DFT results

ScV2Si4 [I4/mmm] (at 8 GPa) was studied in LDA, where its DOS near E_F (about ±0.2 eV) equals 0.622 states/eV per atom.
silicon carbide [P-4m2] (-0.5% biaxial strain in the (001) plane) was studied in PBEsol, where its DOS near E_F (about ±0.2 eV) equals 0.232 states/eV per atom.
AuInO2 [R-3m] was studied in PBEsol, where its DOS near E_F (about ±0.2 eV) equals 0.172 states/eV per atom and its mean Fermi velocity ⟨v_F⟩ equals 1.917 10⁵ m/s.
Within PBEsol, Au5Si [Amm2] is found to have a DOS near E_F (about ±0.2 eV) of 0.311 states/eV per atom.
LaPd5Al4 [P4/mmm] was studied in HSE06, where its DOS near E_F (about ±0.2 eV) equals 0.295 states/eV per atom.
Within LDA, AuNi2Sn2 [Pmma] is found to have a DOS near E_F (about ±0.2 eV) of 0.428 states/eV per atom.
TaAu3 [P-6m2] was studied in TM, where its DOS near E_F (about ±0.2 eV) equals 0.453 states/eV per atom and its mean Fermi velocity ⟨v_F⟩ equals 6.095 10⁵ m/s.
Ag2CuSn [P4/mmm] was studied in LDA (VWN), where its DOS near E_F (about ±0.2 eV) equals 0.305 states/eV per atom and its mean Fermi velocity ⟨v_F⟩ equals 10.95 10⁵ m/s.
L10 CoPt [P4/mmm] was studied in PBEsol, where its DOS near E_F (about ±0.2 eV) equals 1.098 states/eV per atom, its mean Fermi velocity ⟨v_F⟩ equals 3.848 10⁵ m/s, its spin polarisation near the Fermi level equals -62.08 % and its largest local spin magnetic moment μ_spin equals 1.800 μ_B. In the lab, it shows an ordered moment of 1.7 μB (for Co, on a powder).
U2Rh2In [P4/mbm] was studied in rev-vdW-DF2+SOC, where its DOS near E_F (about ±0.2 eV) equals 2.130 states/eV per atom, its largest local spin magnetic moment μ_spin equals 0.960 μ_B and its largest orbital moment magnitude on any atom equals 1.412 μ_B.
LaAu4Al3 [P4/mmm] was studied in r²SCAN+rVV10, where its DOS near E_F (about ±0.2 eV) equals 0.506 states/eV per atom.
ZrPdCuIn [F-43m] (on the lattice of TiPdCuIn) was studied in LDA, where its DOS near E_F (about ±0.2 eV) equals 0.341 states/eV per atom and its mean Fermi velocity ⟨v_F⟩ equals 4.736 10⁵ m/s.
Within optB88-vdW, Ag4Au5Mn [P2/m] (remark: not the ground state) is found to have a DOS near E_F (about ±0.2 eV) of 0.328 states/eV per atom, a spin polarisation near the Fermi level of -24.28 % and a largest local spin magnetic moment μ_spin of 4.092 μ_B.
Mn2B [I4/mcm] (+1.5% biaxial strain in the (001) plane) was studied in LDA, where its DOS near E_F (about ±0.2 eV) equals 0.784 states/eV per atom.
Within PBEsol, Mg2Ag3Cd3 [P-6m2] (-1.6% uniaxial strain along [1-100]) is found to have a DOS near E_F (about ±0.2 eV) of 0.297 states/eV per atom, an energy relative to the unstrained structure of 1.622 meV per atom and a uniaxial stress σ (positive in tension) of -1.588 GPa.
Within HSE06, C49 zirconium disilicide (+2.25% uniaxial strain along [100]) (remark: doubtful: the k-mesh, or the interpolation on it, may be too coarse) is found to have a DOS near E_F (about ±0.2 eV) of 0.243 states/eV per atom.
YNi3Si2 [P6/mmm] was studied in BEEF-vdW, where its DOS near E_F (about ±0.2 eV) equals 0.750 states/eV per atom.
Ag2Se3 [Immm] was studied in LDA, where its DOS near E_F (about ±0.2 eV) equals 0.378 states/eV per atom.
Within HSE06, Sr2WTiO6 [C2/m] is found to have a DOS near E_F (about ±0.2 eV) of 0.241 states/eV per atom, a G_Hill of 97.50 GPa, a Young's modulus (Voigt–Reuss–Hill average) of 251.2 GPa, a Poisson's ratio (Hill) of 0.288, a longitudinal wave velocity of the polycrystalline aggregate of 6.909 km s⁻¹ and a polycrystalline transverse sound velocity of 3.771 km s⁻¹.
La2LuSn2 [Immm] was studied in HSE06, where its DOS near E_F (about ±0.2 eV) equals 0.608 states/eV per atom, its G_Hill equals 39.24 GPa, its Young's modulus (Voigt–Reuss–Hill average) equals 95.92 GPa, its Poisson's ratio (Hill) equals 0.222, its longitudinal wave velocity of the polycrystalline aggregate equals 3.901 km s⁻¹ and its polycrystalline transverse sound velocity equals 2.331 km s⁻¹.
Within r²SCAN, Sc3S4 [C2/m] (-2.25% biaxial strain in the (010) plane, other dimensions held) is found to have a DOS near E_F (about ±0.2 eV) of 0.279 states/eV per atom, an energy relative to the unstrained structure of 12.19 meV per atom and an average in-plane stress (σ_xx + σ_yy)/2 (tensile > 0) of -4.309 GPa.
Within r²SCAN, tantalum monoboride [Fm-3m] is found to have a DOS near E_F (about ±0.2 eV) of 0.171 states/eV per atom, a mean Fermi velocity ⟨v_F⟩ of 6.376 10⁵ m/s, a G_Hill of 169.0 GPa, a Young's modulus (Voigt–Reuss–Hill average) of 417.8 GPa, a second-order elastic constant C11 of 586.1 GPa and a second-order elastic constant C12 of 102.3 GPa.
Within r²SCAN, Co3Pt [P-6m2] is found to have a DOS near E_F (about ±0.2 eV) of 0.751 states/eV per atom, a mean Fermi velocity ⟨v_F⟩ of 3.778 10⁵ m/s, a spin polarisation near the Fermi level of -61.58 % and a largest local spin magnetic moment μ_spin of 2.006 μ_B.
Within optB88-vdW, AuSn4InSb4 [P2] is found to have a DOS near E_F (about ±0.2 eV) of 0.498 states/eV per atom.